We ran evGW0@r2SCAN on GeHf2O8Ti [P2] and found that its computed largest spacing between adjacent energy levels near the Fermi level is 5.822 eV and its computed occupied-unoccupied gap is 5.822 eV.

We ran HISS on Nb substituting for S in tavorite LiFeSO4F [P-1] (1 in 4) (remark: doubtful) and found that its computed largest spacing between adjacent energy levels near the Fermi level is 2.308 eV.

When α-trisilicon tetranitride [P31c] is calculated with rVV10, the computed largest spacing between adjacent energy levels near the Fermi level is 4.778 eV and the computed occupied-unoccupied gap is 4.778 eV. When Si3N4 (P31c) is measured, the optical gap is 5.6 eV (powder, diffuse reflectance edge).

We ran GW (G0W0 from HSE06) on AsGa7P6 [Cm] and found that its computed largest spacing between adjacent energy levels near the Fermi level is 2.004 eV and its computed occupied-unoccupied gap is 2.004 eV.

We ran HISS on a neutral Te vacancy (VTe) (site 2 of 3) in ordered ZnS0.25Te0.75 [P1] (periodic cell with 32 atoms) and found that its computed largest spacing between adjacent energy levels near the Fermi level is 2.094 eV and its computed occupied-unoccupied gap is 2.094 eV.

When AlAsSeZn [R3m] is calculated with hybrid DFT (HSE06), the computed largest spacing between adjacent energy levels near the Fermi level is 2.426 eV and the computed occupied-unoccupied gap is 2.426 eV.

We ran hybrid DFT (HSE06) on orthorhombic magnesium germanium nitride [Pna2_1] and found that its computed largest spacing between adjacent energy levels near the Fermi level is 4.174 eV and its computed occupied-unoccupied gap is 4.174 eV. In the lab, MgGeN2 (Pna21) shows a band gap of 4.28 eV (film, optical transmittance).

When Te incorporated on the S sublattice (TeS) in ordered BaS0.25Se0.75 [Pmmm] (substitution level 1/4) is calculated with r2SCAN+D3(BJ), the computed largest spacing between adjacent energy levels near the Fermi level is 2.306 eV and the computed occupied-unoccupied gap is 2.306 eV.

When a neutral Se vacancy (VSe) (site 5 of 5) in ordered Mg0.125Zn0.875S0.125Se0.875 [Cm] (periodic cell with 32 atoms) is calculated with r2SCAN50, the computed largest spacing between adjacent energy levels near the Fermi level is 4.859 eV and the computed occupied-unoccupied gap is 4.859 eV.

When Cl incorporated on the F sublattice (ClF) (site 2 of 2) in F2Sr2Te2Zn [P-4m2] (substitution level 1/8) is calculated with hybrid DFT (HSE06), the computed largest spacing between adjacent energy levels near the Fermi level is 2.607 eV and the computed occupied-unoccupied gap is 2.607 eV.

We ran DFT-PBEsol on a neutral Sn-on-Mg antisite (site 1 of 2) in Mg2PbSnSe4 [Pmm2] (32-atom cell) and found that its computed largest spacing between adjacent energy levels near the Fermi level is 0.265 eV and its computed occupied-unoccupied gap is 0.265 eV.

When CuO8W2Y [P2/c] is calculated with r2SCAN+D3(BJ)-ATM, the computed largest spacing between adjacent energy levels near the Fermi level is 1.117 eV and the computed occupied-unoccupied gap is 1.117 eV.